DFT results

tilasite (CaMgAsO4F), Ge incorporated on the As sublattice, 1 of 4 replaced by PBEsol+SOC => net spin magnetic moment per cell 1 μB, highest spin magnetic moment among all atomic sites 0.385 μB, largest orbital moment magnitude on any atom 0.004 μB
hexagonal ZnIn2S4 [P-3m1] by r²SCAN+D3(BJ) => a 3.881 Å, lattice constant c 24.78 Å [measured: a = 3.85, c = 24.68 Å (structure determination)]
Ge3Se4 [C2/m], (010) surface, 7.4 Å film by DFT-PBEsol => E_vac − E_CBM 4.7 eV
HgZnTe2 [P2], In incorporated on the Hg sublattice (site 1 of 2), 1 of 6 replaced by DFT-HSE06 => calculated widest band gap in the vicinity of the Fermi level 0.796 eV, calculated electronic gap between occupied and empty levels 0.000 eV
CoNi3Cu2 [P-3m1] by PET-OMat-S (machine-learned potential) (remark: without LO-TO splitting) => maximum zone-center phonon frequency (no LO-TO splitting) 278 cm⁻¹
MgInAl [I4mm], neutral Mg on the Al site, 27-atom simulation cell, with respect to the elemental phases by rev-vdW-DF2 (remark: doubtful: it includes the strain energy of another functional's geometry) => energy of formation -0.3 eV
Zr4Si4Te2SeS [I4mm] by DFT-r2SCAN => Debye characteristic temperature from elastic data 362.0 K
In4NP3 [P3m1], (11-20) face, film 10.0 angstroms in thickness by DFT-PBEsol => surface energy σ 0.5 J/m2